crystal, symmetry, case, theory, remark, result, lab value
ordered In₀.₄Ga₀.₆As, C2, -, PET-MAD-S 1.6+D3(BJ) (machine-learned potential), -, formation energy from the elements -0.40 eV/atom, -
beta-quartz O₂Si, -, [0001] axis strained uniaxially by +0.5%, CHGNet 0.3.0 (machine-learned potential), -, cell volume per atom 14.1 Å3/atom, unstrained O2Si (P6222): volume 13.23 Å³/atom (diffraction)
Co₆Ge₃Tm₂, P-62m, -, GGA-PBE, -, formation energy from the elements -0.34 eV/atom, -
O₃Ti₂, R-3m, P = 3 GPa, GFN1-xTB (tight binding), doubtful: it relaxed to a cell whose proportions differ from the given one's by over 8%, calculated E_g (direct) 0.687 eV, -
Al₂CoPt, Fm-3m, -, SevenNet-0 (machine-learned potential), -, lowest optical phonon frequency at Γ (imaginary shown as negative) 65.42 1/cm, -
fluorite-type CoSi₂, Fm-3m, +1% biaxial strain parallel to (001), revPBE, -, "density of states N(E) averaged over approximately E_F ± 0.2 eV 0.357 states/eV per atom; avg. Fermi velocity v_F 7.250 10⁵ m/s; ΔE vs. the undeformed cell 1.626 meV atom⁻¹; average in-plane normal stress (+ tensile, − compressive) 2.030 GPa", -
Sb, Pm-3m, at 1.5 GPa, GGA-PBE, -, lattice parameter along the a axis 3.084 Å; calculated density 6.891 g/cc; mean distance to the closest neighbouring atom 3.084 Å; shortest Sb–neighbor distance in the first coordination shell 3.084 Å; longest Sb–X distance (X = first-shell neighbor) 3.084 Å; volume change -2.629 %, "Sb (Pm-3m) at ambient pressure: a = 3.16 Å (diffraction); Sb (trigonal, R-3m) at ambient pressure: density 6.62 g/cm³ (293 K)"
Al₂C₃Ta₅, R-3m, -, PET-OMat-S (machine-learned potential), -, modulus of rigidity (Hill average) 124.5 GPa; Hill-averaged Young's modulus 310.6 GPa; C11 354.7 GPa; C12 111.8 GPa; C13 145.0 GPa; C33 329.4 GPa, -
Cu₄HfO₈Sn, P2/m, -, GGA-PBE, -, formation energy from the elements -1.26 eV/atom, -
F₂MoNiO₃, Cmcm, -, PBE+U, -, net magnetic moment μ 0.00 μB per atom, -
LiLaVO4, P4/nmm, spins alternating (100) planes, GGA-PBE, -, calculated density 5.134 g/cc; mean distance to the closest neighbouring atom 2.027 Å, -
As₂B₅P₂Sb, I-4m2, -, GGA-PBEsol, doubtful: the gap is so narrow that the bands may be inverted, m_h* (harmonic average over directions) 0.260 m0, -